Computed values

| formula | space group | case | theory | V/N [Å^3/atom] | expt. |
|---|---|---|---|---|---|
| AlB2-type vanadium diboride | P6/mmm | - | DFT (PBEsol) | 7.7 | volume 7.93 Å³/atom (295 K, diffraction) |
| GeSiO4 | Cmmm | under 1.5 GPa | DFT (PBEsol) | 8.6 | - |
| TaOS | Cmmm | - | SevenNet-0 (machine-learned potential) | 15.4 | - |
| AlN (aluminum nitride) | P63/mmc | starting from the NiAs-type structure | DFT (PBE) | 8.6 | AlN (P63mc): volume 10.43 Å³/atom (diffraction) |
| Cs6CoZnCl10 | I-42m | - | MACE-MPA-0 (machine-learned potential) | 36.6 | - |
| Sb2O3 (antimony trioxide) | P-3m1 | - | DFT (PBEsol) | 13.9 | Sb2O3 (Fd-3m): volume 17.34 Å³/atom (diffraction) |
| SnGe7 | P3m1 | - | PET-MAD-S 1.6 (machine-learned potential) | 24.6 | - |
| Hg2SSe | Cm | +1.6% biaxial strain parallel to (010) | DFT (PBEsol) | 27.5 | - |